Simulation summary

crystal; symmetry; system; theory; remark; result; lab value
SnSiGe2; Fmm2; +3% biaxial strain in the (010) plane; r²SCAN; -; "lattice parameter a 4.256 angstrom; lattice parameter b 9.657 angstrom; c-axis lattice parameter 10.60 angstrom; volumetric mass density 4.455 g/cm3; mean nearest-neighbor separation 2.489 angstrom; distance from silicon to the closest atom in its first coordination shell 2.447 angstrom"; -
ordered In0.25Al0.75Sb0.5P0.5; P3m1; under uniaxial strain of +1% in the [1-100] direction; HSE; -; "lattice parameter a 4.207 angstrom; c-axis lattice parameter 13.74 angstrom; volumetric mass density 3.978 g/cm3; mean nearest-neighbor separation 2.476 angstrom; distance from aluminum to the closest atom in its first coordination shell 2.373 angstrom; maximum first-shell Al–neighbour separation r_max 2.667 angstrom"; -
orthorhombic InS; Pnnm; -; GGA-PBEsol; doubtful; lattice parameter a 4.363 angstrom; a = 4.443, b = 10.642, c = 3.94 Å (diffraction, on the paper's own axes)
Na2Ga2O2SSe; Pm; +1% biaxial strain in the (001) plane; r²SCAN; -; "lattice parameter a 5.704 angstrom; lattice parameter b 3.772 angstrom; c-axis lattice parameter 7.188 angstrom; volumetric mass density 3.527 g/cm3; mean nearest-neighbor separation 2.102 angstrom; distance from sodium to the closest atom in its first coordination shell 2.345 angstrom"; -
zinc blende BeSe; F-43m; at 5 gigapascals; r²SCAN; -; "lattice parameter a 5.066 angstrom; volumetric mass density 4.495 g/cm3; mean nearest-neighbor separation 2.194 angstrom; distance from beryllium to the closest atom in its first coordination shell 2.194 angstrom; maximum first-shell Be–neighbour separation r_max 2.194 angstrom; change in cell volume -5.473 %"; "BeSe (cF8, F-43m) at ambient pressure: a = 5.14 Å; BeSe (sphalerite, F-43m) at ambient pressure: density 4.315 g/cm³"
MgTe; F-43m; -; r²SCAN; -; "lattice parameter a 6.460 angstrom; volumetric mass density 3.742 g/cm3; mean nearest-neighbor separation 2.797 angstrom; Mg–neighbour distance averaged over the 4 closest atoms 2.797 angstrom"; "a = 6.42 Å (zincblende); MgTe (wurtzite, P63mc): density 3.85 g/cm³"
Au5Sn; R32; at 20 gigapascals; r²SCAN; -; "lattice parameter a 4.941 angstrom; c-axis lattice parameter 14.01 angstrom; volumetric mass density 18.56 g/cm3; mean nearest-neighbor separation 2.838 angstrom; distance from gold to the closest atom in its first coordination shell 2.831 angstrom; maximum first-shell Au–neighbour separation r_max 2.873 angstrom"; "Au5Sn (ζ', R32) at ambient pressure: density 16300 kg/m³; Au5Sn (R32) at ambient pressure: a = 5.092, c = 14.333 Å (diffraction)"
Ta2Sn2S7Se; P3m1; -; r²SCAN+D3(BJ); -; "lattice parameter a 3.530 angstrom; c-axis lattice parameter 23.92 angstrom; volumetric mass density 5.806 g/cm3; mean nearest-neighbor separation 2.524 angstrom; distance from sulfur to the closest atom in its first coordination shell 2.487 angstrom; maximum first-shell S–neighbour separation r_max 2.537 angstrom"; -
CdGaSbS; R3m; -0.8% (11-20) biaxial strain; HSE; -; "lattice parameter a 4.247 angstrom; c-axis lattice parameter 20.60 angstrom; volumetric mass density 5.169 g/cm3; mean nearest-neighbor separation 2.468 angstrom; distance from gallium to the closest atom in its first coordination shell 2.329 angstrom; maximum first-shell Ga–neighbour separation r_max 2.616 angstrom"; -
La3PAs2; Immm; -; r²SCAN; -; "lattice parameter a 4.353 angstrom; lattice parameter b 6.160 angstrom; c-axis lattice parameter 13.06 angstrom; volumetric mass density 5.665 g/cm3; mean nearest-neighbor separation 3.064 angstrom"; -
N2S3O; Cc; at 2 gigapascals; r²SCAN+D3(BJ); -; "lattice parameter a 7.307 angstrom; lattice parameter b 8.711 angstrom; c-axis lattice parameter 6.912 angstrom; volumetric mass density 2.376 g/cm3; mean nearest-neighbor separation 1.548 angstrom; distance from nitrogen to the closest atom in its first coordination shell 1.559 angstrom"; N2S3O (Cc): a = 7.617, b = 9.23, c = 7.05 Å (93 K, X-ray diffraction, on the paper's own axes)
SrAsH; P21/m; -0.8% (010) biaxial strain; HSE; -; "lattice parameter a 4.340 angstrom; lattice parameter b 4.812 angstrom; c-axis lattice parameter 6.422 angstrom; volumetric mass density 4.085 g/cm3; mean nearest-neighbor separation 1.940 angstrom; distance from strontium to the closest atom in its first coordination shell 2.730 angstrom"; -